First-principles data

1. monoclinic Ni3ZnB2 (C2/m): r2SCAN mean atomic volume 9.2 Å³ per atom [measured: volume = 9.49 Å³/atom (293 K, diffraction)]
2. SmPO4 (P6222): r2SCAN mean atomic volume 15.0 Å³ per atom [measured: SmPO4 (P21/c): volume = 11.85 Å³/atom (diffraction)]
3. monoclinic Sr2NiPtO6 (C2/m): r2SCAN+U mean atomic volume 12.2 Å³ per atom
4. Zn2Ni3TeO8 (R-3m): r2SCAN+U mean atomic volume 10.9 Å³ per atom
5. rhombohedral VBr3 (R-3c): r2SCAN+U mean atomic volume 25.9 Å³ per atom
6. cubic MnPtF6 (Fm-3m): r2SCAN mean atomic volume 15.7 Å³ per atom [measured: MnPtF6 (R-3): volume = 13.30 Å³/atom (diffraction)]
7. KAs2BrCl6 (Ima2): r2SCAN+rVV10 mean atomic volume 30.1 Å³ per atom
8. K2SnSi (C2/c): r2SCAN mean atomic volume 35.6 Å³ per atom
9. orthorhombic CeIrB (P212121): r2SCAN mean atomic volume 16.7 Å³ per atom
10. Y(IO3)2Cl (P-6m2): r2SCANh mean atomic volume 32.1 Å³ per atom
11. BaIrGe (P213): PBE mean atomic volume 26.2 Å³ per atom
12. rhombohedral LiCaRhCl6 (R3): r2SCAN mean atomic volume 24.1 Å³ per atom
13. orthorhombic Lu3Pt4Al7 (Immm): r2SCAN mean atomic volume 17.8 Å³ per atom
14. monoclinic RhAuBi4 (Cm): r2SCAN mean atomic volume 26.2 Å³ per atom
15. orthorhombic Cs2SrTa2O7 (Cmmm): r2SCAN+rVV10 mean atomic volume 16.7 Å³ per atom
16. monoclinic Na2W2O7 (C2/m): PBE mean atomic volume 16.4 Å³ per atom [measured: Na2W2O7 (Cmce): volume = 14.36 Å³/atom (diffraction)]